Calculated properties

Al5PAsSb3 in Imm2 was studied in DFT-HSE06, where its theoretical minimum direct band gap equals 1.610 eV.

Within r²SCAN0, ScKS2 in R-3m is found to have a theoretical minimum direct band gap of 4.743 eV.

Within DFT-HSE06, Y3CuZn2Al3 in P-62m is found to have a D(E) averaged from about 0.2 eV below to about 0.2 eV above E_F of 0.389 states/eV per atom.

Within DFT-r2SCAN, K3AgO2 in Ibam is found to have a cell volume per atom of 20.3 Å³ per atom. In experiments on K3AgO2 (P212121), the volume is 21.24 Å³/atom (diffraction).

Within optB88-vdW, Cu2Al3 in I4/mmm is found to have a D(E) averaged from about 0.2 eV below to about 0.2 eV above E_F of 0.340 states/eV per atom.

Mg4Al3GaAs4O4 in P1 was studied in DD-r²SCANH, where its theoretical band gap equals 2.50 eV.

Within PET-OMat-S (machine-learned potential), CuHg2GaTeSe2S in P1 is found to have a G_H of 18.76 GPa, a Hill-averaged Young's modulus of 49.77 GPa, a maximum zone-centre phonon frequency ω_max of the modelled cell of 270.4 cm^-1, a mixing energy relative to CuHg2GaTe3S and CuHg2GaSe3S in the Cm structure of 7.532 meV atom⁻¹, a Poisson's ratio (Voigt–Reuss–Hill average) of 0.327 and a v_L (polycrystal) of 3.327 km/s.

Within r²SCAN+D3(BJ), CaMgVI6 in P312 (-1% biaxial strain in the (0001) plane) is found to have a theoretical band gap of 2.36 eV.